DFT results

Li₂GeSe₃ (Cc)
functional: PET-OMAD-S (machine-learned potential)
bulk modulus: 28 GPa

MoNi3 (Pm-3m)
functional: SevenNet-l3i5 (machine-learned potential)
bulk modulus: 255 GPa

Sc₃InS₆ (R3)
functional: PET-OMat-S (machine-learned potential)
bulk modulus: 78 GPa

cadmium diarsenide (I4₁22)
functional: GGA-PBEsol
bulk modulus: 45 GPa

Al2AsP (P-6m2), 1 + 1 superlattice
functional: GGA-PBEsol
bulk modulus: 100 GPa

ScAgCuIn (F4̄3m)
functional: GGA-PBEsol
bulk modulus: 105 GPa

Hf3N (R-3c)
functional: SevenNet-l3i5 (machine-learned potential)
bulk modulus: 136 GPa

Ba₂Sr₃Pt (Immm)
functional: MACE-MPA-0 (machine-learned potential)
bulk modulus: 15 GPa

Y₂Ir₃Ga (R3̄m)
functional: r²SCAN
bulk modulus: 175 GPa

Eu2Li2Te2HF (P-4m2), 1 + 1 superlattice
functional: SevenNet-0 (machine-learned potential)
bulk modulus: 42 GPa

Ti₂Nb₂MoCo₃ (P4/mmm), m/n superlattice, m = 4, n = 4
functional: PET-OMat-S (machine-learned potential)
bulk modulus: 168 GPa

CaSn₂S₃ (P3̄m1)
functional: GGA-PBEsol
bulk modulus: 61 GPa

FeNi₄ (I4/m)
functional: SevenNet-l3i5 (machine-learned potential)
bulk modulus: 173 GPa

Ti₂Pd₂SiGe (Pmc2₁), m/n superlattice, m = 4, n = 4
functional: PET-OMat-S (machine-learned potential)
bulk modulus: 156 GPa

CsBaSb (P6₃/mmc)
functional: r²SCAN
bulk modulus: 23 GPa

ZrNi₂SiGe (P4/mmm), m/n superlattice, m = 2, n = 2
functional: SevenNet-l3i5 (machine-learned potential)
bulk modulus: 157 GPa

K₂AgF₅ (P4/mmm)
functional: PET-MAD-S 1.6 (machine-learned potential)
bulk modulus: 24 GPa

Ca₂Sn₂AsP (P4mm)
functional: GGA-PBEsol
bulk modulus: 49 GPa

ordered InAs₀.₅P₀.₅ (P4/mmm), m/n superlattice, m = 1, n = 1
functional: GGA-PBEsol
bulk modulus: 77 GPa

Ti₂Ni₂SiGe (Pmc2₁), m/n superlattice, m = 4, n = 4
functional: GGA-PBEsol
bulk modulus: 181 GPa

Ba2CuAgSb2 (P-6m2), 1 + 1 superlattice
functional: SOGGA
bulk modulus: 49 GPa

Ti2CuAl2 (I4mm)
functional: MACE-MPA-0 (machine-learned potential)
bulk modulus: 131 GPa

ordered Mg₀.₅Zn₀.₅S (P3m1), m/n superlattice, m = 1, n = 1
functional: WC
bulk modulus: 64 GPa

TiZnGa (P6₃/mmc)
functional: GGA-PBEsol
bulk modulus: 125 GPa

ordered AlSb₀.₅As₀.₅ (Cmmm), m/n superlattice, m = 1, n = 1
functional: PET-OMAD-S (machine-learned potential)
bulk modulus: 53 GPa

AgGaSeS (Pmm2), m/n superlattice, m = 1, n = 1
functional: HSE
bulk modulus: 60 GPa

MgMnSe₂ (P4/nmm), m/n superlattice, m = 2, n = 2
functional: PET-OMat-S (machine-learned potential)
remark: not the ground state
bulk modulus: 64 GPa

MoAsP (Pmc2₁), m/n superlattice, m = 1, n = 1
functional: PET-OMAD-S (machine-learned potential)
bulk modulus: 163 GPa

zinc-blende Si₀.₅Sn₀.₅
functional: r²SCAN
bulk modulus: 64 GPa

Zr₂Co (I4/mmm)
functional: MACE-MPA-0 (machine-learned potential)
bulk modulus: 124 GPa
lab value: Zr2Co (tetragonal CuAl2-type, I4/mcm): bulk modulus = 100 GPa (303 K, high-pressure synchrotron XRD)

NbNi (P4/mmm)
functional: SevenNet-l3i5 (machine-learned potential)
remark: doubtful: it relaxed to a cell whose proportions differ from the given one's by over 8%
bulk modulus: 233 GPa

Zn₂Hg₄TeSSe₄ (Cm), m/n superlattice, m = 1, n = 1
functional: MACE-MPA-0 (machine-learned potential)
bulk modulus: 43 GPa